Compound & Symmetry & Case & observed & Functional & Remark & Result \\
\hline
PtSnZrSe₆ & R3 & (0001)-plane biaxial strain: +0.8% & - & rev-vdW-DF2 & - & lattice constant a 6.568 Å; lattice constant c 18.04 Å; density 6.495 g/cm³; mean distance to the nearest neighbour 2.591 Å; shortest distance from Sn to its first shell of neighbours 2.730 Å; longest distance from Sn to its first shell of neighbours 2.759 Å \\
Au₂CaBaSi₂ & Pmm2 & uniaxial [001] strain of -3% & - & PBEsol & - & lattice constant a 4.285 Å; lattice constant b 4.674 Å; lattice constant c 7.215 Å; density 7.210 g/cm³; mean distance to the nearest neighbour 2.708 Å; shortest distance from Ca to its first shell of neighbours 3.281 Å \\
TiCr2O6 & P42/mnm & - & - & PBE+U & - & lattice constant a 4.548 Å; lattice constant c 8.913 Å \\
CdGeN₂ & R3m & (0001)-plane biaxial strain: +1% & - & PBE & - & lattice constant a 3.383 Å; lattice constant c 17.32 Å; density 6.186 g/cm³; mean distance to the nearest neighbour 1.953 Å; shortest distance from N to its first shell of neighbours 1.775 Å; longest distance from N to its first shell of neighbours 2.310 Å \\
CrTiN₂ & P3m1 & uniaxial [0001] strain of +0.75% & - & PBE & - & lattice constant a 3.214 Å; lattice constant c 5.149 Å; density 4.611 g/cm³; mean distance to the nearest neighbour 1.950 Å; shortest distance from Ti to its first shell of neighbours 1.977 Å; longest distance from Ti to its first shell of neighbours 1.981 Å \\
ordered NiGe₀.₅Si₀.₅ & Pmc2₁ & (001)-plane biaxial strain: -3% & - & LDA & - & lattice constant a 3.293 Å; lattice constant b 5.411 Å; lattice constant c 5.329 Å; density 7.628 g/cm³; mean distance to the nearest neighbour 2.268 Å; shortest distance from Ni to its first shell of neighbours 2.245 Å \\
Zr₆HfCN₆ & Cm & (100)-plane biaxial strain: -1.5% & - & LDA & - & lattice constant a 10.26 Å; lattice constant b 4.465 Å; lattice constant c 7.072 Å; density 8.521 g/cm³; mean distance to the nearest neighbour 2.229 Å; shortest distance from Hf to its first shell of neighbours 2.211 Å \\
Ta₃SeI₇ & P6₃mc & pressure: 8 GPa & - & PBE+D3(BJ) & - & lattice constant a 7.251 Å; lattice constant c 12.43 Å; density 8.860 g/cm³; mean distance to the nearest neighbour 2.678 Å; shortest distance from Ta to its first shell of neighbours 2.515 Å; longest distance from Ta to its first shell of neighbours 2.901 Å \\
EuNi5As3 & Cmcm & - & a = 3.738, b = 12.198, c = 11.824 Å (orthorhombic LaCo5P3-type, 300 K, single crystal XRD, on the paper's own axes) & PBE+U & - & lattice constant a 3.755 Å; lattice constant b 12.22 Å; lattice constant c 11.87 Å \\
β-Ga2O3 & C2/m & -2% biaxial strain in the (100) plane & Ga2O3 (beta (monoclinic), C2/m): a = 12.2 Å (300 K, on the paper's own axes); unstrained Ga2O3 (beta, C2/m): density 5.88 g/cm³ & PBEsol & - & lattice constant a 12.54 Å; lattice constant b 2.989 Å; lattice constant c 5.697 Å; density 5.976 g/cm³; mean distance to the nearest neighbour 1.857 Å; shortest distance from Ga to its first shell of neighbours 1.830 Å \\
SnPbAu₂O₄ & P3̄m1 & - & - & LDA & doubtful & lattice constant a 3.449 Å; lattice constant c 12.49 Å; mean distance to the nearest neighbour 2.079 Å \\
Ni7Zn5C3 & Pmma & - & - & PBE & - & lattice constant a 10.20 Å; lattice constant b 2.667 Å; lattice constant c 11.94 Å \\
zincblende InAs & - & - & a = 6.058 Å (zincblende, 300 K), density 5.68 g/cm³ (300 K) & PBEsol & - & lattice constant a 6.088 Å; density 5.587 g/cm³; mean distance to the nearest neighbour 2.636 Å; shortest distance from As to its first shell of neighbours 2.636 Å; longest distance from As to its first shell of neighbours 2.636 Å \\
PdPtCu6 & Fm-3m & - & - & PBE & - & lattice constant a 7.447 Å; density 10.98 g/cm³; mean distance to the nearest neighbour 2.633 Å \\
Al₂GaScN₄ & P3m1 & (0001)-plane biaxial strain: -0.75% & - & PBEsol & - & lattice constant a 3.190 Å; lattice constant c 10.43 Å; density 4.059 g/cm³; mean distance to the nearest neighbour 1.922 Å; shortest distance from Ga to its first shell of neighbours 1.947 Å; longest distance from Ga to its first shell of neighbours 1.967 Å \\
Sn₂Ge₃SiN₈ & Cm & (001)-plane biaxial strain: +1% & - & PBEsol & - & lattice constant a 10.40 Å; lattice constant b 6.001 Å; lattice constant c 6.004 Å; density 6.462 g/cm³; mean distance to the nearest neighbour 1.958 Å; shortest distance from N to its first shell of neighbours 1.901 Å \\
FeY₂NaO₆ & R3̄ & uniaxial [0001] strain of +3% & - & r2SCAN & - & lattice constant a 5.588 Å; lattice constant c 13.23 Å; density 4.909 g/cm³; mean distance to the nearest neighbour 1.968 Å; shortest distance from O to its first shell of neighbours 1.856 Å; longest distance from O to its first shell of neighbours 1.856 Å \\
ZnCa₄O₅ & I4/mmm & uniaxial [001] strain of +1.6% & - & PBE & - & lattice constant a 3.371 Å; lattice constant c 23.86 Å; density 3.744 g/cm³; mean distance to the nearest neighbour 2.287 Å; shortest distance from Zn to its first shell of neighbours 2.214 Å; longest distance from Zn to its first shell of neighbours 2.384 Å \\
NiPtCoFe & Pmmm & (010)-plane biaxial strain: -0.8% & - & PBEsol & - & lattice constant a 3.555 Å; lattice constant b 3.642 Å; lattice constant c 3.655 Å; density 12.93 g/cm³; mean distance to the nearest neighbour 2.545 Å; shortest distance from Co to its first shell of neighbours 2.545 Å \\
GaLaSrO₄ & I4mm & (110)-plane biaxial strain: +0.75% & unstrained GaLaSrO4 (K2NiF4 type, I4/mmm): density 6.388 g/cm³ & PBEsol & - & lattice constant a 3.843 Å; lattice constant c 12.57 Å; density 6.443 g/cm³; mean distance to the nearest neighbour 2.113 Å; shortest distance from La to its first shell of neighbours 2.381 Å; longest distance from La to its first shell of neighbours 2.753 Å \\
Cs2SnI6 & Fm-3m & - & a = 11.534 Å (10 K, time-of-flight neutron powder diffraction) & PBEsol & - & lattice constant a 11.55 Å; density 4.941 g/cm³; mean distance to the nearest neighbour 3.141 Å; shortest distance from I to its first shell of neighbours 2.871 Å; longest distance from I to its first shell of neighbours 2.871 Å \\
Rb₂Mg₂SbBi & P4mm & - & - & PBE & - & lattice constant a 4.964 Å; lattice constant c 8.737 Å; density 4.244 g/cm³; mean distance to the nearest neighbour 3.244 Å; shortest distance from Sb to its first shell of neighbours 2.972 Å; longest distance from Sb to its first shell of neighbours 2.972 Å \\
Al₂AgNiRu & I4mm & - & - & PBE & - & lattice constant a 3.151 Å; lattice constant c 14.40 Å; density 7.467 g/cm³; mean distance to the nearest neighbour 2.523 Å \\
RuCoPtNi & Pmmm & - & - & PBEsol & - & lattice constant a 3.540 Å; lattice constant b 3.696 Å; lattice constant c 3.785 Å; density 13.87 g/cm³; mean distance to the nearest neighbour 2.559 Å \\